1. InGa2BN4 [P3m1], under an applied pressure of 12 GPa: r²SCAN lattice constant a 3.067 Å, lattice constant c 10.24 Å, density 6.395 g/cm³, mean distance to the nearest neighbour 1.794 Å, shortest distance from In to its first shell of neighbours 2.029 Å, longest distance from In to its first shell of neighbours 2.087 Å
2. V2Ru2O7 [Fd-3m]: PBE+U lattice constant a 9.754 Å
3. MnMoN2 [P-6m2], at 3 GPa: PBEsol lattice constant a 2.808 Å, lattice constant c 10.48 Å, density 8.308 g/cm³, mean distance to the nearest neighbour 2.062 Å, shortest distance from N to its first shell of neighbours 2.032 Å, longest distance from N to its first shell of neighbours 2.129 Å
4. ordered NiGe0.5Si0.5 [P4/mmm]: PBE lattice constant a 2.793 Å, lattice constant c 6.512 Å, density 7.131 g/cm³, mean distance to the nearest neighbour 2.478 Å
5. Bi3SbSe6, nanosheet, uniaxial strain of -1% in the sheet plane, transverse to the shortest primitive vector: PBEsol lattice constant a 4.095 Å, lattice constant b 7.009 Å, mean distance to the nearest neighbour 2.843 Å, height between the outermost atoms 6.994 Å, shortest distance from Se to its first shell of neighbours 2.728 Å, longest distance from Se to its first shell of neighbours 3.070 Å
6. Mn3FePd3Ni [Imm2], uniaxial [100] strain of -1.5%: PBEsol (remark: not the ground state) lattice constant a 3.866 Å, lattice constant b 3.920 Å, lattice constant c 14.14 Å, density 9.281 g/cm³, mean distance to the nearest neighbour 2.594 Å, shortest distance from Mn to its first shell of neighbours 2.565 Å
7. FeF2 [P42/mnm]: PBEsol (remark: not the ground state; doubtful) lattice constant a 4.997 Å [measured: a = 4.697, c = 3.309 Å (rutile)]
8. HfZrCN [Cm]: LDA lattice constant a 10.68 Å, lattice constant b 3.221 Å, lattice constant c 9.111 Å, density 10.39 g/cm³, mean distance to the nearest neighbour 2.261 Å, β of the conventional cell 115.2 °
9. spiroffite (Mn2Te3O8): PBE+U lattice constant a 13.10 Å, lattice constant b 5.504 Å, lattice constant c 12.05 Å, β of the conventional cell 97.80 ° [measured: a = 12.896, b = 5.398, c = 11.907 Å (powder diffraction, on the paper's own axes)]
10. DyCeFe2Si2 [P4mm], (001) plane strained biaxially by -1%: PBEsol lattice constant a 3.956 Å, lattice constant c 6.491 Å, density 7.692 g/cm³, mean distance to the nearest neighbour 2.480 Å, shortest distance from Si to its first shell of neighbours 2.288 Å, longest distance from Si to its first shell of neighbours 2.305 Å
11. MgSn3O4 [P4mm], under an applied pressure of 8 GPa: PBE+D3(BJ) lattice constant a 3.813 Å, lattice constant c 8.033 Å, density 6.319 g/cm³, mean distance to the nearest neighbour 2.117 Å, shortest distance from Mg to its first shell of neighbours 1.955 Å, longest distance from Mg to its first shell of neighbours 1.955 Å
12. PbCdSSe [R3m], under an applied pressure of 4 GPa: PBEsol lattice constant a 4.007 Å, lattice constant c 19.54 Å, density 7.892 g/cm³, mean distance to the nearest neighbour 2.765 Å, shortest distance from Se to its first shell of neighbours 2.786 Å, longest distance from Se to its first shell of neighbours 2.959 Å
13. Cs4CuMnF8 [I4/mcm]: PBE+U lattice constant a 6.317 Å, lattice constant c 29.05 Å
14. Mn7ZnO12 [R-3]: PBE+U lattice constant a 10.63 Å, lattice constant c 6.380 Å
15. TiWO5 [Pmn21], (001) plane strained biaxially by +1%: PBE lattice constant a 3.840 Å, lattice constant b 3.979 Å, lattice constant c 12.55 Å, density 5.397 g/cm³, mean distance to the nearest neighbour 1.804 Å, shortest distance from W to its first shell of neighbours 1.753 Å
16. Zr2AlN MAX phase, (0001) plane strained biaxially by +2.4%: PBEsol lattice constant a 3.300 Å, lattice constant c 14.08 Å, density 5.587 g/cm³, mean distance to the nearest neighbour 2.447 Å, shortest distance from Zr to its first shell of neighbours 2.271 Å, longest distance from Zr to its first shell of neighbours 2.271 Å
17. ottemannite Sn2S3 [Pnma], (010) plane strained biaxially by +1%: rVV10 lattice constant a 9.117 Å, lattice constant b 3.843 Å, lattice constant c 14.21 Å, density 4.452 g/cm³, mean distance to the nearest neighbour 2.612 Å, shortest distance from Sn to its first shell of neighbours 2.557 Å [measured: Sn2S3 (Pnma): a = 8.878, b = 3.751, c = 14.02 Å (diffraction, on the paper's own axes); unstrained Sn2S3 (ottemannite, Pnma): density = 4.87 g/cm³ (synthetic)]
18. CdScAlO4 [R3m]: PBEsol lattice constant a 3.285 Å, lattice constant c 27.60 Å, density 4.796 g/cm³, mean distance to the nearest neighbour 2.031 Å
19. Ni4FePt3 [I4/mmm]: PBEsol lattice constant a 5.281 Å, lattice constant c 7.146 Å, density 14.60 g/cm³, mean distance to the nearest neighbour 2.584 Å
20. ordered Cd0.5Hg0.5Se [P-4m2], (001) plane strained biaxially by -1%: PBEsol lattice constant a 4.289 Å, lattice constant c 6.193 Å, density 6.864 g/cm³, mean distance to the nearest neighbour 2.640 Å, shortest distance from Cd to its first shell of neighbours 2.635 Å, longest distance from Cd to its first shell of neighbours 2.635 Å
21. InTe, nanosheet: PBE lattice constant a 4.375 Å, mean distance to the nearest neighbour 2.851 Å, height between the outermost atoms 5.600 Å, shortest distance from In to its first shell of neighbours 2.820 Å, longest distance from In to its first shell of neighbours 2.883 Å
22. Ti2Ni2Cu2Al9 [P3m1]: PBEsol lattice constant a 4.100 Å, lattice constant c 15.75 Å, density 4.223 g/cm³, mean distance to the nearest neighbour 2.484 Å, shortest distance from Cu to its first shell of neighbours 2.417 Å, longest distance from Cu to its first shell of neighbours 3.120 Å
23. LiAuS [Fddd]: PBE lattice constant a 9.011 Å, lattice constant b 9.142 Å, lattice constant c 11.31 Å, density 6.730 g/cm³, mean distance to the nearest neighbour 2.408 Å, shortest distance from Au to its first shell of neighbours 2.333 Å [measured: a = 8.925, b = 8.969, c = 11.206 Å (153 K, diffraction, on the paper's own axes)]
24. Sr4Co5As5 [Cmcm]: PBE lattice constant a 4.070 Å, lattice constant b 32.23 Å, lattice constant c 8.681 Å